Simulation summary

Compound  Symmetry  System  Functional  Remark  Calculated electronic band gap [eV]  measured
HfTiAs  #139  -  r²SCAN  -  0.00  -
Hg8Cd15NbSe16S8  #1  -  HSE  -  0.00  -
BaCd2O3  #59  -  HSE  -  1.81  -
SrGa2Te4  #97  -  r²SCAN  -  0.71  SrGa2Te4 (I4/mcm): band gap 0.93 eV (powder, 295 K, diffuse reflectance)
La2ZnPdO6  #14  -  HSE  -  3.03  -
SrSi2B2O8  #2  -  HSE  -  8.25  -
Bi2SeS2  #160  -  HSE  -  1.13  -
Cu2MnTe3  Pmmn  -  r²SCAN+rVV10  -  0.00  -
Li3NdTe3  #148  -  HSE  4f levels left out  2.35  -
MgIn2N2  R-3m  -  HSE  -  1.05  -
MgHgCd2S4  I-42m  -  HSE  -  2.17  -
ZnInGaO4  R3m  start: HSE06  G0W0@HSE06 with spin-orbit coupling  -  3.91  ZnInGaO4 (R-3m): band gap 3.5 eV (single crystal)